Relaxed structures from a DFT study of Sr on Zr's site in ZrSiO4 (I41/amd)

They can include metastable forms and reference structures, such as a clean host or a free molecule. Learned potentials proposed many of the starting structures, and made any amorphous part.

A periodic cell (O64Si16SrZr15, charge -2), relaxed in HSE06:
96
Lattice="6.6226 -6.6226 5.988 6.6226 6.6226 5.988 -6.6226 -6.6226 5.988" pbc="T T T"
O -1.229 -1.656 2.686
O 1.229 -1.656 2.685
Si 0 -1.656 3.742
Zr 3.317 1.66 3.741
O 3.287 -2.873 4.146
O 3.288 -0.44 4.147
O 0 -2.885 4.797
O 0 -0.428 4.799
Si 3.224 -1.657 5.227
Zr 0 -4.961 5.251
O -4.517 -4.972 5.65
O 4.518 1.658 5.65
O -2.093 -4.962 5.668
O 2.094 -4.962 5.668
O 4.518 -4.971 5.65
O 2.094 1.649 5.669
O 1.977 -1.656 6.255
O 4.336 -1.657 6.36
Si -3.314 -4.965 6.736
Si 3.314 -4.965 6.736
Sr 6.623 -1.656 6.736
Si 3.315 1.652 6.736
Zr 6.623 4.967 6.72
Zr 0.001 -1.657 6.752
O 6.625 -3.943 7.112
O 0 -3.756 7.148
O 6.623 0.63 7.111
O 6.622 -6.302 7.216
O 0.001 -6.179 7.174
O 6.623 2.991 7.218
O -3.317 -6.186 7.803
O 3.318 -6.186 7.803
O -3.308 -3.762 7.822
O 3.308 -3.762 7.822
O 3.308 0.449 7.822
O 3.318 2.872 7.803
Zr -3.318 -8.279 8.223
Zr 3.318 -8.279 8.222
Si 6.623 -5.055 8.245
Si 0 -4.958 8.238
Zr 3.338 -1.657 8.229
Si 6.623 1.743 8.244
O -1.226 -8.28 8.6
O 1.227 -8.28 8.6
O -1.221 -1.657 8.66
O 1.221 -1.657 8.661
O 5.315 -1.657 8.853
O 7.93 -1.656 8.853
O 5.407 -4.991 9.325
O 7.839 -4.992 9.325
O -1.231 -4.927 9.287
O 1.232 -4.927 9.288
O 5.408 1.678 9.325
O 7.838 1.678 9.325
Si 0 -8.279 9.679
Zr 3.306 -4.963 9.728
Si 0 -1.657 9.73
Zr 3.307 1.65 9.73
Zr 9.939 1.65 9.731
Si 6.623 -1.657 9.78
O 3.336 -9.495 10.134
O 3.335 -7.063 10.135
O 3.271 -2.889 10.172
O 9.974 -2.889 10.172
O 3.272 -0.425 10.171
O 9.975 -0.425 10.172
O 0 -9.586 10.607
O 0.001 -6.972 10.606
O 0 -2.878 10.8
O 0 -0.435 10.799
O 6.623 -2.883 10.86
O 6.622 -0.431 10.86
Zr 0 -11.564 11.231
Si 3.4 -8.279 11.215
Zr 0 -4.994 11.23
Zr 6.623 -4.975 11.237
Si 3.302 -1.656 11.22
Si 9.944 -1.657 11.221
O 2.106 -4.965 11.637
O 4.529 -4.974 11.657
O 4.647 -8.279 12.243
O 2.287 -8.28 12.348
O 2.1 -1.656 12.311
O 4.522 -1.657 12.286
O 8.723 -1.657 12.286
O 11.146 -1.657 12.311
Si 3.308 -4.971 12.724
Zr 6.623 -1.656 12.725
O 6.623 -6.179 13.136
O 6.623 -3.757 13.161
O 3.315 -6.174 13.81
O 3.305 -3.75 13.791
Zr 3.285 -8.28 14.217
Si 6.623 -4.977 14.227
O 5.391 -5.008 15.275
O 7.855 -5.008 15.276

A periodic cell (O64Si16SrZr15, charge -1, net moment 1 μB), relaxed in HSE06:
96
Lattice="6.6226 -6.6226 5.988 6.6226 6.6226 5.988 -6.6226 -6.6226 5.988" pbc="T T T"
O -1.225 -1.631 2.677
O 1.226 -1.631 2.677
Si 0.001 -1.652 3.739
Zr 3.345 1.66 3.746
O 3.283 -2.874 4.14
O 3.305 -0.44 4.149
O 0.001 -2.883 4.792
O 0.001 -0.413 4.786
Zr 0 -4.967 5.248
Si 3.229 -1.66 5.226
O 4.523 1.663 5.646
O -2.12 -4.963 5.655
O 2.122 -4.963 5.654
O -4.573 -4.917 5.707
O 4.576 -4.917 5.709
O 2.095 1.65 5.666
O 1.979 -1.644 6.25
O 4.342 -1.693 6.362
Si -3.319 -4.957 6.745
Si 3.321 -4.957 6.745
Zr 0.001 -1.666 6.739
Sr 6.624 -1.584 6.726
Si 3.318 1.653 6.732
Zr 6.624 4.949 6.714
O 0.001 -3.766 7.133
O 6.624 0.652 7.106
O 6.623 -6.271 7.161
O 0.001 -6.181 7.165
O 6.619 -3.907 7.21
O 6.623 3.002 7.226
O -3.313 -6.184 7.802
O 3.314 -6.184 7.803
O -3.294 -3.761 7.835
O 3.296 -3.761 7.836
O 3.318 0.45 7.819
O 3.321 2.87 7.804
Zr -3.313 -8.275 8.22
Zr 3.315 -8.275 8.221
Si 0.001 -4.962 8.23
Zr 3.333 -1.657 8.229
Si 6.624 1.754 8.247
Si 6.623 -5.167 8.307
O -1.223 -8.295 8.6
O 1.225 -8.295 8.6
O -1.22 -1.669 8.65
O 1.221 -1.669 8.65
O 5.317 -1.665 8.846
O 7.929 -1.667 8.846
O 5.391 -5.012 9.31
O 7.855 -5.009 9.309
O -1.226 -4.926 9.284
O 1.227 -4.926 9.285
O 5.409 1.681 9.327
O 7.838 1.681 9.328
Si 0.001 -8.291 9.681
Zr 3.279 -4.963 9.736
Si 0.001 -1.674 9.715
Zr 3.325 1.66 9.718
Zr 9.923 1.66 9.717
Si 6.623 -1.664 9.779
O 3.341 -9.497 10.128
O 3.318 -7.062 10.137
O 3.272 -2.881 10.171
O 9.976 -2.881 10.171
O 3.258 -0.409 10.18
O 9.989 -0.408 10.18
O 0.001 -9.595 10.626
O 0 -6.971 10.595
O 0 -2.881 10.8
O 0.001 -0.443 10.775
O 6.623 -2.896 10.854
O 6.624 -0.434 10.854
Zr 0.002 -11.602 11.143
Si 3.395 -8.283 11.214
Zr 0.001 -4.991 11.221
Si 3.302 -1.649 11.221
Si 9.945 -1.649 11.221
Zr 6.623 -4.97 11.27
O 2.101 -4.959 11.635
O 4.529 -4.973 11.656
O 4.645 -8.266 12.238
O 4.523 -1.654 12.287
O 8.724 -1.654 12.287
O 2.096 -1.65 12.309
O 11.151 -1.65 12.309
O 2.282 -8.317 12.35
Si 3.306 -4.97 12.721
Zr 6.623 -1.656 12.722
O 6.624 -6.185 13.132
O 6.624 -3.764 13.159
O 3.305 -6.173 13.808
O 3.302 -3.752 13.792
Zr 3.291 -8.279 14.216
Si 6.623 -4.985 14.216
O 5.396 -5.019 15.275
O 7.851 -5.019 15.275

A periodic cell (O64Si16SrZr15, charge -1, net moment 1 μB), relaxed in HSE06 with forces of up to 0.18 eV/Å left:
96
Lattice="6.6226 -6.6226 5.988 6.6226 6.6226 5.988 -6.6226 -6.6226 5.988" pbc="T T T"
O -1.233 -1.658 2.695
O 1.234 -1.656 2.696
Si 0 -1.657 3.74
Zr 3.314 1.659 3.739
O 3.3 -2.873 4.134
O 3.298 -0.439 4.133
O 0.001 -2.869 4.824
O 0.001 -0.444 4.822
Zr -0.002 -4.967 5.249
Si 3.237 -1.656 5.19
O -4.515 -4.969 5.646
O 4.516 -4.967 5.645
O 4.516 1.656 5.645
O -2.093 -4.951 5.669
O 2.094 -4.95 5.668
O 2.093 1.638 5.668
O 2.021 -1.659 6.261
O 4.338 -1.654 6.352
Si -3.315 -4.957 6.736
Si 3.316 -4.955 6.735
Zr -0.001 -1.656 6.739
Sr 6.623 -1.656 6.735
Si 3.315 1.643 6.735
Zr 6.624 4.965 6.727
O 6.624 -3.937 7.114
O 6.621 0.624 7.115
O 6.619 -6.305 7.216
O 0.002 -6.171 7.171
O 0.001 -3.744 7.152
O 6.626 2.99 7.216
O -3.316 -6.178 7.803
O 3.317 -6.177 7.802
O -3.313 -3.747 7.821
O 3.314 -3.747 7.822
O 3.313 0.435 7.82
O 3.316 2.864 7.801
Zr -3.315 -8.28 8.203
Zr 3.315 -8.281 8.211
Si 6.623 -5.056 8.242
Si 0 -4.954 8.24
Si 6.623 1.743 8.243
Zr 3.328 -1.654 8.279
O -1.225 -8.279 8.601
O 1.226 -8.279 8.6
O -1.218 -1.658 8.652
O 1.218 -1.657 8.652
O 5.329 -1.657 8.839
O 7.917 -1.657 8.839
O 5.41 -4.996 9.328
O 7.836 -4.999 9.329
O -1.232 -4.922 9.288
O 1.233 -4.923 9.289
O 5.408 1.686 9.328
O 7.838 1.683 9.329
Si 0.001 -8.279 9.68
Zr 3.31 -4.964 9.731
Si 0 -1.657 9.733
Zr 3.308 1.651 9.728
Zr 9.936 1.652 9.723
Si 6.623 -1.656 9.794
O 3.325 -9.499 10.123
O 3.324 -7.06 10.122
O 3.277 -2.881 10.169
O 9.968 -2.88 10.169
O 3.277 -0.433 10.169
O 9.969 -0.432 10.169
O 0 -9.582 10.615
O -0.001 -6.976 10.614
O -0.001 -2.876 10.796
O 0 -0.438 10.796
O 6.624 -2.882 10.86
O 6.623 -0.431 10.861
Zr 0.002 -11.566 11.235
Si 3.386 -8.279 11.177
Zr 0.001 -4.993 11.237
Zr 6.622 -4.969 11.242
Si 3.304 -1.656 11.23
Si 9.942 -1.656 11.229
O 2.106 -4.968 11.635
O 4.53 -4.986 11.658
O 4.602 -8.277 12.248
O 2.285 -8.28 12.339
O 2.098 -1.656 12.31
O 4.524 -1.656 12.289
O 8.723 -1.655 12.29
O 11.146 -1.656 12.312
Si 3.308 -4.979 12.724
Zr 6.622 -1.657 12.733
O 6.624 -6.193 13.141
O 6.623 -3.763 13.159
O 3.31 -6.189 13.808
O 3.306 -3.757 13.789
Si 6.623 -4.982 14.227
Zr 3.295 -8.279 14.264
O 5.391 -5.013 15.277
O 7.856 -5.013 15.276

A periodic cell (O64Si16SrZr15), relaxed in DD-RSH-CAM with forces of up to 0.15 eV/Å left:
96
Lattice="6.6226 -6.6226 5.988 6.6226 6.6226 5.988 -6.6226 -6.6226 5.988" pbc="T T T"
O -1.189 -1.721 2.641
O 1.231 -1.676 2.74
Si -0.028 -1.68 3.754
Zr 3.31 1.635 3.764
O 3.291 -2.846 4.155
O 3.257 -0.443 4.16
O -0.125 -2.875 4.843
O -0.131 -0.47 4.824
Si 3.147 -1.648 5.238
Zr -0.011 -4.975 5.25
O 4.512 -4.933 5.647
O -4.501 -4.962 5.656
O -2.099 -4.94 5.679
O 2.093 -4.9 5.654
O 2.111 1.638 5.68
O 4.529 1.628 5.657
O 1.873 -1.673 6.215
O 4.235 -1.603 6.384
Si 3.308 -4.922 6.721
Zr -0.062 -1.673 6.721
Si 3.329 1.638 6.745
Si -3.311 -4.939 6.751
Sr 6.451 -1.744 6.816
Zr 6.671 4.962 6.757
O 6.69 -3.988 7.124
O 6.632 0.614 7.065
O 6.615 -6.322 7.246
O 0.048 -6.179 7.174
O -0.064 -3.763 7.191
O 6.646 2.95 7.187
O 3.31 -6.152 7.749
O -3.289 -6.152 7.828
O -3.354 -3.731 7.837
O 3.308 -3.735 7.829
O 3.292 0.453 7.847
O 3.357 2.86 7.792
Zr 3.389 -8.271 8.138
Si 6.622 1.703 8.231
Zr -3.299 -8.262 8.269
Si 6.645 -5.076 8.268
Si 0.013 -4.982 8.256
Zr 3.31 -1.629 8.291
O 1.298 -8.429 8.525
O 1.204 -1.658 8.644
O -1.125 -8.174 8.733
O -1.21 -1.653 8.661
O 7.921 -1.668 8.805
O 5.315 -1.661 8.902
O 5.43 -4.953 9.33
O 1.232 -4.933 9.313
O 5.412 1.649 9.309
O 7.819 1.684 9.322
O -1.165 -5.059 9.372
O 7.838 -5.041 9.361
Si 0.159 -8.487 9.634
Zr 3.337 -4.908 9.705
Si 0.017 -1.648 9.725
Zr 3.304 1.655 9.731
Zr 9.934 1.688 9.73
Si 6.64 -1.664 9.791
O 3.5 -7.006 9.969
O 3.28 -9.456 10.097
O 3.278 -2.852 10.207
O 10.021 -2.873 10.186
O 3.277 -0.421 10.208
O 10.001 -0.431 10.184
O 0.003 -9.666 10.645
O 0.718 -7.239 10.708
O 0.016 -2.858 10.801
O 0.022 -0.462 10.813
O 6.664 -2.875 10.873
O 6.662 -0.446 10.863
Si 3.268 -8.163 11.023
Si 9.985 -1.65 11.236
Zr 0.007 -11.637 11.253
Zr 6.617 -4.981 11.252
Zr 0.045 -4.859 11.282
Si 3.333 -1.637 11.268
O 1.723 -7.781 11.567
O 2.129 -4.932 11.64
O 4.526 -4.983 11.669
O 11.191 -1.654 12.296
O 4.546 -1.644 12.344
O 8.768 -1.649 12.27
O 4.131 -8.247 12.354
O 2.138 -1.646 12.362
Si 3.315 -4.966 12.74
Zr 6.659 -1.662 12.712
O 6.594 -6.205 13.132
O 6.595 -3.783 13.176
O 3.242 -6.177 13.816
O 3.341 -3.751 13.813
Si 6.61 -5.011 14.23
Zr 3.319 -8.259 14.372
O 5.388 -5.053 15.279
O 7.84 -5.031 15.276

A periodic cell (O64Si16SrZr15, charge -1, net moment 1 μB), relaxed in DD-RSH-CAM with forces of up to 0.19 eV/Å left:
96
Lattice="6.6226 -6.6226 5.988 6.6226 6.6226 5.988 -6.6226 -6.6226 5.988" pbc="T T T"
O -1.218 -1.657 2.703
O 1.233 -1.657 2.694
Si 0.012 -1.657 3.745
Zr 3.319 1.683 3.726
O 3.297 -2.876 4.089
O 3.297 -0.436 4.089
O 0.039 -2.863 4.823
O 0.039 -0.45 4.824
Si 3.188 -1.657 5.089
Zr 0.007 -4.964 5.254
O -4.509 -4.955 5.643
O 4.508 -4.956 5.648
O 4.508 1.642 5.648
O -2.098 -4.944 5.663
O 2.105 -4.943 5.672
O 2.106 1.629 5.672
O 2.087 -1.656 6.248
O 4.228 -1.656 6.331
Si -3.313 -4.952 6.728
Si 3.317 -4.944 6.742
Sr 6.631 -1.658 6.743
Si 3.317 1.631 6.742
Zr 6.613 4.967 6.731
Zr -0.027 -1.657 6.752
O 6.612 -3.953 7.113
O 6.612 0.64 7.112
O 6.627 -6.302 7.224
O 0.003 -6.163 7.169
O 0.012 -3.749 7.155
O 6.627 2.989 7.223
O -3.315 -6.17 7.781
O 3.319 -6.164 7.806
O -3.308 -3.757 7.819
O 3.322 -3.745 7.835
O 3.322 0.433 7.836
O 3.319 2.851 7.807
Zr -3.313 -8.278 8.167
Zr 3.321 -8.278 8.223
Si 6.625 -5.059 8.247
Si 0.003 -4.953 8.238
Si 6.625 1.747 8.246
Zr 3.325 -1.657 8.375
O -1.218 -8.28 8.583
O 1.219 -8.28 8.606
O -1.212 -1.656 8.649
O 1.213 -1.656 8.663
O 5.319 -1.656 8.857
O 7.914 -1.656 8.851
O 5.418 -5.004 9.332
O 7.837 -4.989 9.326
O -1.224 -4.921 9.284
O 1.226 -4.935 9.29
O 5.419 1.691 9.332
O 7.835 1.676 9.326
Si -0.01 -8.279 9.671
Zr 3.311 -4.987 9.732
Si -0.01 -1.657 9.733
Zr 9.941 1.627 9.718
Zr 3.311 1.674 9.736
Si 6.625 -1.657 9.792
O 3.335 -9.483 10.133
O 3.335 -7.075 10.134
O 3.264 -2.874 10.19
O 9.97 -2.875 10.175
O 3.264 -0.439 10.189
O 9.97 -0.438 10.174
O -0.037 -9.571 10.612
O -0.037 -6.988 10.612
O -0.006 -2.869 10.798
O -0.006 -0.444 10.798
O 6.622 -2.874 10.865
O 6.622 -0.439 10.864
Zr -0.002 -11.566 11.23
Si 3.396 -8.279 11.214
Zr -0.002 -4.992 11.227
Zr 6.629 -4.972 11.238
Si 3.296 -1.656 11.246
Si 9.942 -1.656 11.231
O 2.114 -4.981 11.631
O 4.524 -4.993 11.651
O 4.64 -8.279 12.244
O 2.289 -8.279 12.348
O 2.099 -1.657 12.317
O 4.514 -1.657 12.288
O 8.733 -1.657 12.296
O 11.136 -1.657 12.32
Si 3.31 -4.984 12.716
Zr 6.631 -1.656 12.728
O 6.635 -6.186 13.142
O 6.625 -3.773 13.156
O 3.315 -6.178 13.808
O 3.307 -3.766 13.77
Zr 3.275 -8.28 14.225
Si 6.626 -4.982 14.226
O 5.399 -5.015 15.272
O 7.848 -5.001 15.278

A periodic cell (O64Si16SrZr15, charge -2), relaxed in DD-RSH-CAM with forces of up to 0.16 eV/Å left:
96
Lattice="6.6226 -6.6226 5.988 6.6226 6.6226 5.988 -6.6226 -6.6226 5.988" pbc="T T T"
O -1.221 -1.656 2.686
O 1.221 -1.656 2.686
Si 0 -1.656 3.742
Zr 3.317 1.66 3.742
O 3.282 -2.865 4.146
O 3.283 -0.448 4.147
O 0 -2.878 4.797
O 0 -0.436 4.798
Si 3.216 -1.656 5.226
Zr 0 -4.96 5.253
O -4.509 -4.97 5.65
O -2.1 -4.962 5.669
O 2.101 -4.963 5.669
O 4.51 -4.97 5.651
O 2.101 1.649 5.669
O 4.51 1.657 5.65
O 1.975 -1.656 6.252
O 4.318 -1.657 6.36
Si -3.313 -4.966 6.735
Si 3.314 -4.966 6.736
Sr 6.623 -1.656 6.736
Si 3.314 1.652 6.736
Zr 6.623 4.966 6.719
Zr 0.001 -1.657 6.753
O 6.624 -3.961 7.111
O 0 -3.763 7.148
O 6.623 0.648 7.11
O 6.622 -6.304 7.219
O 0 -6.171 7.174
O 6.623 2.993 7.221
O -3.317 -6.179 7.802
O 3.317 -6.179 7.803
O -3.309 -3.77 7.821
O 3.309 -3.769 7.821
O 3.31 0.457 7.822
O 3.318 2.865 7.803
Zr -3.319 -8.279 8.222
Zr 3.319 -8.279 8.22
Si 6.623 -5.064 8.245
Si 0 -4.958 8.238
Zr 3.338 -1.657 8.232
Si 6.623 1.751 8.244
O -1.219 -8.28 8.596
O 1.219 -8.28 8.597
O -1.214 -1.657 8.662
O 1.214 -1.657 8.662
O 5.321 -1.657 8.859
O 7.924 -1.656 8.859
O 5.414 -4.997 9.325
O 7.832 -4.998 9.325
O -1.224 -4.93 9.286
O 1.225 -4.93 9.287
O 5.415 1.683 9.325
O 7.831 1.683 9.326
Si 0 -8.279 9.675
Zr 3.305 -4.962 9.728
Si 0 -1.657 9.73
Zr 3.306 1.649 9.73
Zr 9.94 1.649 9.731
Si 6.623 -1.657 9.784
O 3.341 -9.488 10.134
O 3.34 -7.071 10.135
O 3.274 -2.882 10.173
O 9.972 -2.882 10.173
O 3.275 -0.432 10.173
O 9.972 -0.432 10.173
O 0 -9.58 10.601
O 0.001 -6.978 10.6
O 0 -2.871 10.798
O 0 -0.442 10.798
O 6.623 -2.875 10.864
O 6.622 -0.439 10.863
Zr 0 -11.563 11.228
Si 3.408 -8.279 11.215
Zr 0 -4.995 11.227
Zr 6.624 -4.976 11.238
Si 3.301 -1.656 11.221
Si 9.945 -1.657 11.221
O 2.114 -4.966 11.638
O 4.522 -4.974 11.657
O 4.649 -8.279 12.24
O 2.305 -8.28 12.349
O 2.107 -1.656 12.311
O 4.514 -1.657 12.286
O 8.732 -1.657 12.286
O 11.139 -1.657 12.311
Si 3.309 -4.971 12.724
Zr 6.623 -1.656 12.725
O 6.623 -6.172 13.137
O 6.623 -3.766 13.161
O 3.313 -6.166 13.81
O 3.306 -3.757 13.791
Zr 3.284 -8.28 14.22
Si 6.623 -4.978 14.226
O 5.398 -5.005 15.274
O 7.848 -5.005 15.275

A periodic cell (O64Si16SrZr15, charge -1, net moment 1 μB), relaxed in DD-RSH-CAM with forces of up to 0.11 eV/Å left:
96
Lattice="6.6226 -6.6226 5.988 6.6226 6.6226 5.988 -6.6226 -6.6226 5.988" pbc="T T T"
O -1.217 -1.628 2.679
O 1.218 -1.628 2.679
Si 0.001 -1.654 3.74
Zr 3.347 1.659 3.749
O 3.284 -2.868 4.14
O 3.305 -0.448 4.148
O 0 -2.878 4.79
O 0.001 -0.423 4.785
Si 3.228 -1.661 5.224
Zr 0.002 -4.967 5.25
O 4.517 1.662 5.646
O -2.131 -4.964 5.654
O 2.133 -4.963 5.655
O -4.571 -4.921 5.703
O 4.573 -4.921 5.704
O 2.104 1.65 5.67
O 1.982 -1.648 6.241
O 4.332 -1.689 6.361
Si -3.327 -4.959 6.741
Si 3.329 -4.959 6.742
Zr 0.002 -1.665 6.738
Sr 6.623 -1.569 6.722
Si 3.32 1.652 6.733
Zr 6.623 4.952 6.716
O 0.001 -3.773 7.132
O 6.624 0.673 7.105
O 6.624 -6.26 7.171
O 0.001 -6.173 7.163
O 6.622 -3.898 7.237
O 6.623 3.007 7.237
O -3.318 -6.177 7.801
O 3.319 -6.177 7.801
O -3.309 -3.77 7.833
O 3.311 -3.77 7.834
O 3.322 0.457 7.82
O 3.324 2.863 7.804
Zr -3.315 -8.276 8.22
Zr 3.316 -8.276 8.219
Si 0.001 -4.963 8.227
Zr 3.335 -1.657 8.229
Si 6.623 -5.184 8.328
Si 6.623 1.762 8.251
O -1.216 -8.294 8.596
O 1.217 -8.294 8.597
O -1.213 -1.67 8.651
O 1.215 -1.67 8.651
O 5.326 -1.666 8.845
O 7.92 -1.667 8.845
O 5.398 -5.02 9.32
O 7.849 -5.019 9.319
O -1.218 -4.925 9.281
O 1.22 -4.925 9.282
O 5.416 1.684 9.329
O 7.83 1.684 9.329
Si 0.001 -8.289 9.675
Zr 3.278 -4.964 9.736
Si 0.001 -1.672 9.714
Zr 3.326 1.658 9.716
Zr 9.92 1.658 9.718
Si 6.623 -1.666 9.78
O 3.341 -9.491 10.128
O 3.319 -7.071 10.136
O 3.272 -2.874 10.17
O 9.975 -2.875 10.17
O 3.262 -0.419 10.178
O 9.985 -0.418 10.178
O 0.001 -9.583 10.626
O 0.001 -6.978 10.592
O 0.001 -2.872 10.798
O 0.001 -0.446 10.773
O 6.623 -2.887 10.856
O 6.623 -0.443 10.855
Zr 0 -11.601 11.125
Si 3.397 -8.284 11.212
Zr 0 -4.988 11.214
Si 3.301 -1.65 11.221
Si 9.946 -1.65 11.221
Zr 6.623 -4.974 11.278
O 2.107 -4.96 11.634
O 4.52 -4.973 11.658
O 4.643 -8.271 12.23
O 2.293 -8.312 12.35
O 4.513 -1.655 12.287
O 8.734 -1.655 12.286
O 2.101 -1.649 12.307
O 11.146 -1.65 12.307
Si 3.303 -4.97 12.721
Zr 6.624 -1.656 12.722
O 6.623 -6.178 13.133
O 6.623 -3.774 13.16
O 3.301 -6.165 13.808
O 3.299 -3.761 13.792
Zr 3.289 -8.279 14.219
Si 6.624 -4.986 14.214
O 5.405 -5.018 15.274
O 7.842 -5.018 15.274

A periodic cell (O64Si16SrZr15, charge -1, net moment 1 μB), relaxed in HSE06:
96
Lattice="6.6226 -6.6226 5.988 6.6226 6.6226 5.988 -6.6226 -6.6226 5.988" pbc="T T T"
O -1.243 -1.657 2.698
O 1.227 -1.656 2.694
Si -0.004 -1.657 3.746
Zr 3.307 1.642 3.755
O 3.286 -2.871 4.146
O 3.286 -0.442 4.146
O -0.025 -2.882 4.808
O -0.025 -0.431 4.808
Si 3.214 -1.656 5.226
Zr -0.004 -4.965 5.254
O -4.517 -4.984 5.638
O -2.095 -4.965 5.671
O 2.096 -4.958 5.669
O 4.518 -4.961 5.654
O 2.096 1.646 5.669
O 4.517 1.649 5.654
O 1.965 -1.656 6.247
O 4.315 -1.656 6.367
Si -3.321 -4.959 6.729
Si 3.314 -4.962 6.74
Sr 6.55 -1.657 6.747
Si 3.314 1.649 6.741
Zr 6.633 4.966 6.734
Zr 0.018 -1.657 6.759
O 6.661 -3.938 7.111
O 6.66 0.625 7.111
O 6.61 -6.301 7.224
O -0.002 -6.179 7.175
O -0.006 -3.751 7.152
O 6.611 2.988 7.223
O -3.315 -6.159 7.818
O 3.317 -6.185 7.806
O 3.304 -3.757 7.826
O -3.361 -3.705 7.766
O 3.304 0.444 7.827
O 3.317 2.872 7.807
Zr -3.311 -8.279 8.226
Zr 3.315 -8.278 8.191
Si 6.627 -5.051 8.247
Si -0.006 -4.957 8.239
Zr 3.335 -1.657 8.24
Si 6.627 1.738 8.247
O -1.221 -8.28 8.607
O 1.24 -8.279 8.607
O -1.212 -1.656 8.685
O 1.225 -1.656 8.662
O 7.939 -1.656 8.835
O 5.315 -1.656 8.866
O 5.407 -4.974 9.324
O 7.841 -4.997 9.333
O -1.247 -4.914 9.281
O 1.225 -4.928 9.29
O 5.407 1.661 9.324
O 7.84 1.683 9.333
Si 0.009 -8.279 9.683
Zr 3.307 -4.934 9.725
Si 0.018 -1.657 9.746
Zr 3.307 1.622 9.727
Zr 9.929 1.667 9.744
Si 6.635 -1.657 9.781
O 3.353 -9.511 10.153
O 3.356 -7.046 10.151
O 3.27 -2.883 10.177
O 9.986 -2.884 10.174
O 3.27 -0.43 10.177
O 9.986 -0.429 10.173
O 0.011 -9.585 10.615
O 0.009 -6.973 10.615
O 0.014 -2.877 10.812
O 0.014 -0.435 10.811
O 6.639 -2.88 10.861
O 6.639 -0.432 10.861
Zr 0.001 -11.569 11.233
Si 3.512 -8.278 11.154
Zr 0.001 -4.989 11.232
Zr 6.62 -4.97 11.24
Si 3.307 -1.656 11.231
Si 9.953 -1.656 11.233
O 2.106 -4.952 11.625
O 4.528 -4.97 11.659
O 2.252 -8.275 12.251
O 4.615 -8.278 12.3
O 2.11 -1.657 12.328
O 4.525 -1.657 12.297
O 8.731 -1.657 12.29
O 11.152 -1.657 12.317
Si 3.301 -4.977 12.716
Zr 6.623 -1.656 12.727
O 6.617 -6.184 13.14
O 6.621 -3.757 13.162
O 3.261 -6.232 13.753
O 3.307 -3.778 13.807
Si 6.616 -4.978 14.227
Zr 3.324 -8.28 14.306
O 5.375 -5.022 15.269
O 7.848 -5.009 15.278
